* tetragonal Pb2TiNbO6 (space group P4/mmm, no. 123): SevenNet-0 (machine-learned potential) (remark: without LO-TO splitting) highest zone-center phonon frequency 463 cm⁻¹
* trigonal Cs5RbI6 (space group P-3m1, no. 164): SevenNet-0 (machine-learned potential) (remark: without LO-TO splitting) highest zone-center phonon frequency 68 cm⁻¹
* LaAl6 (space group Pm-3m): WC (remark: without LO-TO splitting) highest zone-center phonon frequency 582 cm⁻¹
* hexagonal diamond Si (space group P63/mmc), +4.5% biaxial strain in the (0001) plane, other dimensions held: MACE-MPA-0 (machine-learned potential) (remark: without LO-TO splitting) highest zone-center phonon frequency 401 cm⁻¹ [observed: unstrained Si (4-layer polytype, P63/mmc): highest zone-centre phonon 516 cm⁻¹ (powder, Raman at room temperature)]
* tetragonal MoAl2 (space group I4/mmm, no. 139): GGA-PBEsol (remark: without LO-TO splitting) highest zone-center phonon frequency 320 cm⁻¹
* α-GeTe (space group R3m), +2.4% uniaxial strain along [0001], other dimensions held: GGA-PBE (remark: without LO-TO splitting) highest zone-center phonon frequency 165 cm⁻¹ [observed: unstrained GeTe (rhombohedral, R3m): highest zone-centre phonon 122 cm⁻¹ (A1 mode, Raman)]
* tetragonal Tl2NiPbTe4 (space group I-42m, no. 121): PET-OMat-S (machine-learned potential) (remark: without LO-TO splitting) highest zone-center phonon frequency 213 cm⁻¹
* cubic BaCd3S4 (space group Pm-3m, no. 221): MACE-MPA-0 (machine-learned potential) (remark: without LO-TO splitting) highest zone-center phonon frequency 307 cm⁻¹
* rhombohedral Fe3GaBi (space group R-3m, no. 166): PET-OMat-S (machine-learned potential) (remark: without LO-TO splitting) highest zone-center phonon frequency 237 cm⁻¹
* cubic CdSn3Te4 (space group P-43m, no. 215): LDA (remark: without LO-TO splitting) highest zone-center phonon frequency 136 cm⁻¹
* tetragonal SrPbF4 (space group P4/nmm, no. 129): PET-MAD-S 1.6+D3(BJ) (machine-learned potential) (remark: without LO-TO splitting) highest zone-center phonon frequency 450 cm⁻¹
* trigonal SrCeO3 (space group P3m1, no. 156): PBEsol+U (remark: without LO-TO splitting) highest zone-center phonon frequency 517 cm⁻¹
* monoclinic FeMoPPb (space group Pm, no. 6): PET-OMat-S (machine-learned potential) (remark: without LO-TO splitting) highest zone-center phonon frequency 395 cm⁻¹
* hexagonal Cu2In2O5 (space group P6_3/mmc, no. 194): MACE-MPA-0 (machine-learned potential) (remark: without LO-TO splitting) highest zone-center phonon frequency 621 cm⁻¹
* GeSi3 (space group P3m1), -0.8% uniaxial strain along [0001]: GGA-PBE (remark: without LO-TO splitting) highest zone-center phonon frequency 483 cm⁻¹ [observed: Si0.75Ge0.25 (diamond-type random alloy, Fd-3m): highest zone-centre phonon 502 cm⁻¹ (film, 300 K, Raman scattering)]
* tetragonal HfSiO4 (space group I-4m2, no. 119), using the HfTiO4 cell parameters: GGA-PBE (remark: without LO-TO splitting) highest zone-center phonon frequency 660 cm⁻¹ [observed: unstrained HfSiO4 (I41/amd): highest zone-centre phonon 1018 cm⁻¹ (Raman spectroscopy)]
* CoAgAl2 (space group P4/mmm), -1% biaxial strain in the (001) plane: GGA-PBEsol (remark: without LO-TO splitting) highest zone-center phonon frequency 348 cm⁻¹
* monoclinic Sr4SbNbS8 (space group C2/m, no. 12): PET-OMat-S (machine-learned potential) (remark: without LO-TO splitting) highest zone-center phonon frequency 347 cm⁻¹
* rhombohedral ordered Sn0.5Ge0.5S (space group R-3m, no. 166): GGA-PBE (remark: without LO-TO splitting) highest zone-center phonon frequency 226 cm⁻¹
* KBiHf2O6 (space group Amm2): MACE-MPA-0 (machine-learned potential) (remark: without LO-TO splitting) highest zone-center phonon frequency 751 cm⁻¹
* SrCdS2O8 (space group Amm2): SevenNet-l3i5 (machine-learned potential) (remark: without LO-TO splitting) highest zone-center phonon frequency 1076 cm⁻¹
* rhombohedral NaAsNF (space group R3m, no. 160): PBE+D3(BJ) (remark: without LO-TO splitting) highest zone-center phonon frequency 560 cm⁻¹
* Sr2TiSnO6 (space group P4/mmm): MACE-MPA-0 (machine-learned potential) (remark: without LO-TO splitting) highest zone-center phonon frequency 747 cm⁻¹
* monoclinic CaBrCl (space group P2/m, no. 10), under biaxial strain of -1.2% in the (001) plane: GGA-PBEsol (remark: without LO-TO splitting) highest zone-center phonon frequency 234 cm⁻¹